Formula	Space group	Functional	Volume [Å³/atom]	experiment
AsInNa	P-1	HSE	27.1	-
Bi4U3Y	Pm-3m	LDA	29.5	-
Co6Cu	C2/m	GGA-PBEsol	10.5	-
Ag2Co2O6Te	C2/m	MACE-MPA-0 (machine-learned potential)	14.9	-
zircon-type lutetium vanadate	I41/amd	r²SCAN	12.8	volume 12.80 Å³/atom (298 K, diffraction)
CdGeK2Se4	I-4	HSE	31.4	-
AlGa5Ti8	C2/m	HSE	15.6	-
BaBiHgK	F-43m	GGA-PBEsol	35.3	-